Experiment gives Al2SiO5 (Pnnm) a band gap of 9.2 eV (andalusite, 300 K, normal-incidence specular reflectance). PBE0@PBE gives Al2SiO5 (space group Pnnm) a calculated E_gap of 7.61 eV. optB88-vdW gives the hafnium molybdenum telluride HfMo3Te8 (space group Pm, #6) (remark: doubtful: it includes the strain energy of another functional's geometry) an E_f of -0.31 eV per atom. PBE0@PBE predicts that a sheet of Bi2S3 (-2% biaxial strain in its plane) has a calculated E_gap of 2.46 eV. SevenNet-0 (machine-learned potential) gives KB2C6 (space group Amm2, #38) (+1% uniaxial strain along [010]) an atomic volume of 14.1 Å3/atom. GGA-PBEsol gives HgAg2SiO4 (space group Pc, #7) (-0.8% uniaxial strain along [010]) an atomic volume of 14.0 Å3/atom. In the lab, HfO2 (P21/c) at ambient pressure shows a band gap of 5.9 eV. GGA-PBE gives fluorite HfO2 (at 4 GPa) a calculated E_gap of 3.84 eV. Measurements on unstrained GaN (zincblende, F-43m) find a band gap of 3.3 eV (0 K). GW (G0W0 from PBEsol) predicts that zinc-blende GaN (+2% biaxial strain in the (110) plane) has a calculated direct gap E_g,dir of 2.508 eV. GGA-PBE predicts that rhombohedral TiBaO3 (+1.6% biaxial strain in the (10-10) plane, other dimensions held) has a minimum optical phonon frequency ω_min at the Γ point (imaginary modes negative) of 141.1 cm⁻¹. GGA-PBEsol gives SnHf2SiO8 (space group I-4m2, #119) a unit-cell edge length a of 6.711 Å, a c lattice constant of 6.367 Å, a mass density of 7.316 g/cm³ and an average nearest-neighbor distance ⟨d_NN⟩ of 1.842 Å. MACE-MPA-0+D3(BJ) (machine-learned potential) gives Al2Ga2GeO8 (space group C2/m, #12) (-2.4% uniaxial strain along [001]) an atomic volume of 10.6 Å3/atom. MACE-MPA-0+D3(BJ) (machine-learned potential) gives the lithium silver nitride Li7Ag2N3 (space group R-3m, #166) an atomic volume of 11.3 Å3/atom. Experimentally, unstrained TaCuN2 (R-3m) has a volume of 12.38 Å³/atom (293 K, diffraction). MACE-MPA-0 (machine-learned potential) gives delafossite TaCuN2 (space group R-3m, #166) (-2.4% biaxial strain in the (0001) plane) an atomic volume of 12.3 Å3/atom. As measured, In (I4/mmm) has a C11 of 44.5 GPa (single crystal, 293 K), a C12 of 39.5 GPa (single crystal, 293 K), a C13 of 41.5 GPa (body-centered tetragonal, single crystal, 298 K, adiabatic), a C33 of 44.4 GPa (single crystal, 293 K) and a C44 of 6.55 GPa (single crystal, 293 K). r²SCAN gives face-centered tetragonal In a D(E) averaged from about 0.2 eV below to about 0.2 eV above E_F of 0.462 states/eV per atom, an elastic constant C11 of 37.20 GPa, an elastic constant C12 of 41.87 GPa, an elastic constant C13 of 41.24 GPa, an elastic constant C33 of 36.91 GPa and an elastic constant C44 of 6.45 GPa. GGA-PBEsol predicts that the lithium strontium iridium oxide LiSr3IrO6 (space group R-3c, #167) has a calculated E_gap of 0.00 eV. GGA-PBEsol gives HgCoO2 (space group R3m) (remark: not the ground state) a mass density of 8.916 g/cm³, an average nearest-neighbor distance ⟨d_NN⟩ of 1.916 Å, a unit-cell edge length a of 2.992 Å, a c lattice constant of 21.01 Å and an average of the 4 shortest interatomic distances from the Co site of 1.799 Å. PBE+D3(BJ) gives the tungsten molybdenum selenide WMoSe4 (space group Pmmn, #59) (-1% uniaxial strain along [010]) a distance from Mo to its farthest first-shell neighbor of 2.531 Å and an avg. transverse strain ε_T of 0.061 %. GGA-PBE predicts that NbTi2CN2 (space group P-3m1, #164) (-4.5% biaxial strain in the (0001) plane, other dimensions held) has a calculated E_gap of 0.00 eV. PBE+D3(BJ) predicts that Al2AsP (space group P-4m2, #115) has an E_f of -0.49 eV per atom. GGA-PBE predicts that the potassium sodium gallium phosphide K2NaGaP2 (space group Ibam, #72) (-1.5% uniaxial strain along [010]) has a strain energy E_s of 0.635 meV/atom and a uniaxial normal stress (compression negative) of -0.473 GPa. SevenNet-l3i5 (machine-learned potential) predicts that Pd2GeSi (space group Pmn21, #31) (remark: without LO-TO splitting) has a top zone-centre optical mode of 326 cm⁻¹. RPBE predicts that sphalerite ZnTe (-1.6% uniaxial strain along [001]) has a strain energy E_s of 0.954 meV/atom and a uniaxial normal stress (compression negative) of -0.604 GPa. r²SCAN gives an isolated sheet of Sb2Te3 (+1.5% biaxial strain in its plane) an IP of 5.14 eV. GGA-PBE gives intermetallic AuCuPdSn (space group P3m1, #156) a D(E) averaged from about 0.2 eV below to about 0.2 eV above E_F of 0.434 states/eV per atom and a mean Fermi speed of 7.183 10⁵ m/s. GGA-PBEsol gives AlIn2P2Sb (space group P3m1, #156) (remark: doubtful) a D(E) averaged from about 0.2 eV below to about 0.2 eV above E_F of 0.044 states/eV per atom.